Computed values

DFT (PBEsol) gives Li3H3I2ClBr3 in Cm (+1% biaxial strain in the (001) plane) (remark: without LO-TO splitting) a top zone-centre optical mode of 2381 cm-1.

hybrid DFT (HSE06) predicts that Rh4LaMg in F-43m has a calculated electronic band gap of 0.0 eV.

PET-OMat-S (machine-learned potential) predicts that Au3HfS4 in P-43m has a bulk modulus B of 31 GPa.

As measured, MgAl2S4 (Pnma) has a volume of 19.10 Å³/atom (diffraction). PET-OMat-S+D3(BJ) (machine-learned potential) predicts that magnesium thioaluminate (MgAl2S4) in R-3m has a volume per atom of 20 Å3/atom.

rVV10 predicts that In2TeS4 in C2/m (-1.5% biaxial strain in the (001) plane) (remark: without LO-TO splitting) has a top zone-centre optical mode of 329 cm-1.

hybrid DFT (HSE06) predicts that W2InCsO8 in P-3m1 (-1% biaxial strain in the (10-10) plane) has a calculated electronic band gap of 6.3 eV.

DFT (r2SCAN) gives Cd5MgS2Te4 in P3m1 a hole conductivity effective mass (directional harmonic mean) of 0.320 m_e.

MACE-MPA-0 (machine-learned potential) gives InYLaGe in Amm2 a volume per atom of 28 Å3/atom.

TPSS gives In3HfN4 in Pm-3m a volume per atom of 13 Å3/atom.

vdW-DF3-opt1 gives CdMg3Se2STe in Cm an E_f of -1.1 eV per atom.

DFT (PBEsol) gives PdAu in P-6m2 (on the lattice of PtPd) a DOS within ~0.2 eV of E_F of 0.563 states/eV per atom and a ⟨v_F⟩ of 5.847 10⁵ m/s.

DFT (r2SCAN) gives BaAgSb in I41md a lattice constant a of 4.797 angstrom, a length of lattice vector c of 16.75 angstrom, a mass per unit volume of 6.323 g/cm3, an average nearest-neighbor distance ⟨d_NN⟩ of 3.072 angstrom and an average distance from Ag to its 3 nearest neighbors of 2.781 angstrom.